formula; symmetry; functional; theoretical Eg [eV]; measured
SnO; Cmce, No. 64; DFT (LDA); 1.26; SnO (P4/nmm): band gap = 0.7 eV (indirect, optical absorption)
KLuS2; R-3m, No. 166; PBE0@PBE; 4.01; optical gap = 4.03 eV (at room temperature, by photoluminescence excitation, on Eu-doped single-crystalline platelets)